{"compound": "SeSnTe", "space_group": "P-3m1", "method": "PBE+D3(BJ)", "formation energy [eV atom⁻¹]": -0.15}
{"compound": "HfO8Ti2Zr", "space_group": "C222", "method": "MACE-MPA-0 (machine-learned potential)", "cell volume per atom [A^3/atom]": 13.2}
{"compound": "Co9Ta2Ti", "space_group": "P-3m1", "system": "+1.2% uniaxial deformation along [0001]", "method": "PBE", "cell volume per atom [A^3/atom]": 11.9}
{"compound": "pyrochlore Ge2O7Sc2", "system": "-1.6% biaxial strain parallel to (111)", "method": "rigid-ion Morse (force field)", "elastic strain energy [meV per atom]": 4.785, "mean in-plane normal stress in the tension-positive convention [GPa]": -4.862}
{"compound": "CsF4Ga", "space_group": "I-4m2", "method": "LDA", "GH [GPa]": 11.61, "polycrystalline Young's modulus (Hill) [GPa]": 30.72, "c11 [GPa]": 53.77, "c12 [GPa]": 10.99, "c13 [GPa]": 23.13}
{"compound": "HgS2Zn", "space_group": "R3m", "method": "LDA", "theoretical lowest direct band-gap energy E_dir [eV]": 0.329}
{"compound": "FeHf2Pt3", "space_group": "R-3m", "method": "PBE", "theoretical VBM–CBM gap [eV]": 0.00}
{"compound": "Au3CuSn4", "space_group": "P2/m", "method": "rSCAN", "remark": "doubtful: it includes the strain energy of another functional's geometry", "formation energy [eV atom⁻¹]": -0.09}
{"compound": "CCaCoO2", "space_group": "P4/mmm", "method": "CHGNet 0.3.0 (machine-learned potential)", "B0 [GPa]": 145}
{"compound": "NbO6RuSr2", "space_group": "I4/m", "system": "-1.5% biaxial strain parallel to (001)", "method": "PBE", "lattice constant a [Å]": 5.560, "c-axis lattice parameter [Å]": 8.138, "ρ_calc [g/cc]": 6.140, "mean nearest-neighbour distance [Å]": 2.116, "minimum distance from Nb to its nearest neighbors [Å]": 1.973, "longest Nb–neighbour distance in the first coordination sphere [Å]": 2.014}
{"compound": "Al2O6ScY", "space_group": "P-3m1", "system": "-1.2% biaxial strain parallel to (10-10)", "method": "PBEsol", "theoretical lowest direct band-gap energy E_dir [eV]": 4.231}
{"compound": "otavite (CCdO3)", "system": "+1.5% biaxial strain parallel to (0001)", "method": "MS2", "electron effective mass m* [m₀]": 0.54}
{"compound": "InTe", "space_group": "I4/mcm", "system": "+3% biaxial strain parallel to (001)", "method": "r2SCAN", "cell volume per atom [A^3/atom]": 34.9, "measured": "unstrained InTe (Fm-3m): volume 29.22 Å³/atom (diffraction)"}
{"compound": "open-framework Si (Si24)", "space_group": "Cmcm", "system": "-2.25% biaxial strain parallel to (001)", "method": "SCC-DFTB (tight binding)", "elastic strain energy [meV per atom]": 14.32, "mean in-plane normal stress in the tension-positive convention [GPa]": -4.757}
{"compound": "GeSiO4", "space_group": "C2", "system": "+1.6% biaxial strain in the (001) plane, other dimensions held", "method": "PBE", "elastic strain energy [meV per atom]": 1.848, "mean in-plane normal stress in the tension-positive convention [GPa]": 1.127}
{"compound": "Sc2O2Te", "space_group": "I4/mmm", "method": "PBEsol", "frequency of the lowest Γ-point optical mode (negative values denote imaginary frequencies) [cm^-1]": 65.17}
{"compound": "Ca2GeO6Ti", "space_group": "P4/mmm", "method": "PBEsol", "remark": "doubtful", "directionally averaged hole effective mass (harmonic mean) [m₀]": 1.045}
{"compound": "monoclinic HfO2", "system": "+1.2% biaxial strain parallel to (001)", "method": "r2SCAN", "theoretical lowest direct band-gap energy E_dir [eV]": 4.620, "measured": "unstrained HfO2 (monoclinic, P21/c): smallest direct gap 5.61 eV (powder, 300 K, diffuse reflectance)"}
{"compound": "MnP-type GePt", "method": "MS2", "near-Fermi-level density of states (DOS, window half-width ≈ 0.2 eV) [states/eV per atom]": 0.237}
{"compound": "HgS2", "space_group": "Pa-3", "method": "PET-MAD-S 1.6 (machine-learned potential)", "remark": "without LO-TO splitting", "top zone-centre optical mode [cm^-1]": 491}
{"compound": "Sc2CH2", "space_group": "I-4m2", "method": "PBEsol", "cell volume per atom [A^3/atom]": 16.7}
{"compound": "AgMo", "space_group": "Cmmm", "system": "-2.4% biaxial strain parallel to (010)", "method": "PW91", "remark": "doubtful: it relaxed to a cell whose proportions differ from the given one's by over 8%", "cell volume per atom [A^3/atom]": 16.1}
{"compound": "O6PbSc2Sn", "space_group": "R3", "system": "+2.25% [1-100]/[11-20] shear strain", "method": "PBEsol", "elastic strain energy [meV per atom]": 1.281, "τ [GPa]": 1.421}
{"compound": "Co", "space_group": "Fm-3m", "method": "PBE+SOC", "near-Fermi-level density of states (DOS, window half-width ≈ 0.2 eV) [states/eV per atom]": 1.175, "average vF [10⁵ m/s]": 3.647, "highest spin moment of any atom [μ_B]": 1.696, "measured": "Co (cubic close-packed (fcc), nanocrystalline, Fm-3m): ordered moment 1.8 μB (film, 21.6 nm, for Co, 300 K, SQUID magnetometry)"}